Simulation summary

* tetragonal Ba1 O6 Sr1 Zr2 (I-42m, tetragonal): DD-r2SCANH calculated band gap 5.99 eV
* ZrPb2 (P21/m): r2SCAN meta-GGA calculated band gap 0.00 eV
* trigonal Pt1 S2 Se2 Sn1 (P-3m1, trigonal), -2% isotropic strain within the (0001) plane: HSE06+D3(BJ) calculated band gap 0.85 eV
* tetragonal Ga2 Mg1 Te4 (I-4, tetragonal): HSE06 hybrid DFT calculated band gap 2.06 eV
* monoclinic Al3 As4 Ga2 In1 Sb2 (Cm, monoclinic): SOGGA (remark: doubtful: the gap is so narrow that the bands may be crossed or inverted) calculated band gap 0.12 eV
* triclinic Cu1 Hg1 In1 S1 Te2 (P1, triclinic): r2SCAN meta-GGA calculated band gap 0.00 eV
* Sc3Au2Pt (P4/mmm): HSE06 hybrid DFT calculated band gap 0.00 eV
* monoclinic Mg1 P4 Si2 Zn1 (Cm, monoclinic): DD-r2SCANH calculated band gap 1.28 eV
* Na2TlInF6 (R3): CAM-B3LYP calculated band gap 8.12 eV
* monoclinic Cs1 F6 In1 Zr1 (C2, monoclinic): SCAN0 calculated band gap 5.76 eV
* trigonal In1 N3 Sc1 Y1 (P3m1, trigonal), -2% isotropic strain within the (0001) plane: HSE06 hybrid DFT calculated band gap 2.01 eV
* trigonal Cd2 Mg1 S3 (P-3m1, trigonal), +4.5% (0001) biaxial strain, out-of-plane dimension fixed: DFT (PBEsol) calculated band gap 0.75 eV
* orthorhombic Cu1 Ru1 Zr4 (Cmmm, orthorhombic), -0.5% isotropic strain within the (100) plane: HISS calculated band gap 0.00 eV
* tetragonal Cu2 S4 Si1 Sr1 (I-42m, tetragonal): HISS calculated band gap 3.08 eV; vs lab value: Cu2 S4 Si1 Sr1 (trigonal): band gap = 3.04 eV
* cubic PbSe₂ (lead diselenide) (Pa-3, cubic), +2.4% isotropic strain within the (111) plane: DFT-LDA calculated band gap 0.31 eV
* monoclinic ScVO₄ (scandium orthovanadate) (P2/c, monoclinic), uniaxial strain ∥ [010]: -2.4%, transverse dimensions constant: HSE06 hybrid DFT calculated band gap 3.37 eV; vs lab value: unstrained ScVO4 (I41/amd): optical gap = 3.49 eV (77 K, lowest band of the luminescence excitation spectrum)